First-principles data

Q: What does DFT-PBEsol give for AgPSe (Pnma, No. 62) (biaxially strained by +0.8% in the (001) plane)?
A: The volume is 22.2 Å³ per atom.

Q: What does DFT (LDA) give for MnPtPdNi$_5$ (P4/mmm, No. 123)?
A: The volume is 11.4 Å³ per atom.

Q: What does GAM give for Ba6SbP5 (P31m)?
A: The volume is 36.1 Å³ per atom.

Q: What does PET-OMat-S (machine-learned potential) give for ScBN$_2$ (P3m1, No. 156)?
A: The volume is 10.3 Å³ per atom.

Task: estimate the MACE-MPA-0 (machine-learned potential) result for Y3IrAl3SnGe (P-6) (+1.5% uniaxial strain along [11-20]).
Answer: volume 21.1 Å³ per atom

Task: estimate the DFT-r2SCAN result for LuCuP$_2$ (P4/nmm, No. 129).
Answer: volume 16.0 Å³ per atom

Task: estimate the SevenNet-0 (machine-learned potential) result for Co$_7$Ir (P4/mmm, No. 123).
Answer: volume 11.2 Å³ per atom

Q: What does DFT-PBEsol give for Ta$_{11}$W (Cmmm, No. 65)?
A: The volume is 17.4 Å³ per atom.

Task: estimate the DFT-r2SCAN result for Sc2Cr2CSi2 (C2/m) (+2% uniaxial strain along [001]).
Answer: volume 14.3 Å³ per atom

Q: What does vdW-DF2 give for mercury telluride (P6$_3$/mmc, No. 194) (pressure: 0.5 GPa)?
A: The volume is 40.0 Å³ per atom.
Experiment gives HgTe (F-43m) at ambient pressure a volume of 34.01 Å³/atom (diffraction).

Q: What does PET-OMat-S (machine-learned potential) give for ZrPd$_2$Ge$_3$ (I4/mmm, No. 139)?
A: The volume is 18.1 Å³ per atom.

Q: What does SCAN give for Ca$_2$BiI (P3m1, No. 156)?
A: The volume is 39.9 Å³ per atom.

Task: estimate the PET-MAD-S 1.6 (machine-learned potential) result for Au$_3$Mg (I4/mmm, No. 139).
Answer: volume 17.6 Å³ per atom
Experimentally, Au3Mg (Cmcm) has a volume of 16.92 Å³/atom (diffraction).

Q: What does DFT-HSE06 give for K$_2$BaCd$_2$Te$_4$ (C2/m, No. 12)?
A: The volume is 40.0 Å³ per atom.

Q: What does r2SCAN+SOC give for Ba$_5$Mg (P$\bar{6}$2m, No. 189)?
A: The volume is 54.8 Å³ per atom.

Q: What does rVV10 give for C$_{14}$H$_{14}$Cl$_2$N$_2$OZn (P$\bar{1}$, No. 2) (pressure: 2 GPa) (remark: doubtful: the cell isn't fully relaxed)?
A: The volume is 9.5 Å³ per atom.
Experimentally, C14H14Cl2N2OZn (P-1) at ambient pressure has a volume of 11.29 Å³/atom (293 K, diffraction).